We ran r2SCAN meta-GGA on MoWP2Br2 (P-6m2, #187) and found that its calculated Eg is 0.00 eV.
We ran r2SCAN meta-GGA on SnSi3C2Ge2 (Cmm2, #35) (at 5 GPa) and found that its maximum first-shell bond length around silicon is 1.900 Å and its ΔV/V is -4.072 %.
We ran GFN1-xTB (tight binding) on CoNi3Si8 (Cmmm, #65) (+4.5% shear strain between [100] and [001]) and found that its strain energy per atom is 0.791 meV per atom and its shearing stress is 0.369 GPa.
We ran DFT (PBEsol) on VSe (P63mc) and found that its heat of formation is -0.18 eV atom⁻¹.
We ran DFT (PBE) on LaAu (Cmcm) (at 1 GPa) and found that its calculated Eg is 0.00 eV.
We ran DFT (PBE) on AlN (F-43m) and found that its heat of formation is -1.39 eV atom⁻¹. Experimentally, AlN (hexagonal, P63mc) has a formation enthalpy of -318 kJ/mol, or -1.648 eV/atom (298 K).
We ran r²SCAN+D4 on ordered Ga0.6Al0.4N (R3m, #160) and found that its calculated Eg is 2.85 eV. Experimentally, Ga0.6Al0.4N (alloy, wurtzite, P63mc) has a band gap of 4.22 eV (film, 295 K, optical transmission).
When CrRh3 (Pm-3m, #221) is calculated with DFT-LDA, the magnetization M is 0.28 μ_B/atom.
When spinel magnesium cobaltite (started as Fd-3m) is calculated with DFT (PBE), the bulk modulus B0 is 193 GPa.
When Cd3HgTe4 (Cm) (+1% biaxial strain in the (100) plane) is calculated with MACE-MPA-0 (machine-learned potential), the volume is 37.3 A^3/atom.
We ran GFN1-xTB (tight binding) on gallium nitride (R-3m, #166) and found that its volume is 14.2 A^3/atom. When GaN (P63mc) is measured, the volume is 11.52 Å³/atom (diffraction).
When In2AlSb3 (P3m1) is calculated with DFT (PBEsol) (remark: doubtful: the gap is so narrow that the bands may be crossed or inverted), the calculated Eg (direct) is 0.130 eV.
We ran DFT (PBEsol) on AuInO2 (P6_3/mmc, #194) (+2.4% uniaxial strain along [11-20], other dimensions held) and found that its strain energy per atom is 4.128 meV per atom and its tension-positive uniaxial stress is 3.848 GPa.
We ran PET-MAD-S 1.6 (machine-learned potential) on CdPbS2 (P4/mmm, #123) (at 6 GPa) (remark: without LO-TO splitting) and found that its maximum zone-center phonon frequency (no LO-TO splitting) is 196 cm^-1.
We ran PBE0 on CdBeSSe (P3m1, #156) and found that its calculated Eg is 2.76 eV.
When Zn3As2S2Cl8 (C2/m) (at 2 GPa) is calculated with DFT (PBEsol), the crystal density is 3.670 g/cm^3, the mean NN distance is 2.335 Å, the shortest Cl nearest-neighbour distance is 2.284 Å, the maximum first-shell bond length around chlorine is 2.858 Å and the ΔV/V is -22.31 %.
When Cd2SSe (P-4m2) (+1.2% shear strain between [100] and [001]) is calculated with PBE0@PBE, the calculated Eg (direct) is 2.364 eV.
We ran TPSS on cubic double perovskite Sr2ZnMoO6 (at 7.5 GPa) and found that its calculated Eg is 2.08 eV. In experiments on Sr2ZnMoO6 (I4/m) at ambient pressure, the band gap is 2.7 eV (powder, diffuse reflectance).
When ThRh2Si2 (I4/mmm, #139) (-1.2% biaxial strain in the (100) plane) is calculated with r2SCAN meta-GGA, the volume is 16.8 A^3/atom.
We ran AM05 on ordered Cd0.5Zn0.5S (R3m, #160) (-0.5% biaxial strain in the (10-10) plane) and found that its calculated Eg is 1.31 eV.
When Ag2CuSn (Pm, #6) is calculated with SevenNet-0 (machine-learned potential), the lowest zone-center optical phonon frequency (negative if imaginary) is 42.49 cm^-1.
When CoNi2CuAl4 (Pmmm, #47) is calculated with SCAN, the DOS within ~0.2 eV of EF is 0.456 states/eV per atom.
We ran Stillinger-Weber (force field) on CdZn2Se3 (P3m1, #156) (P3m1 order with 17% unlike pairs) and found that its volume is 24.3 A^3/atom.
We ran r2SCAN meta-GGA on HgSO4 (F-43m) and found that its electron band mass is 0.45 m_e.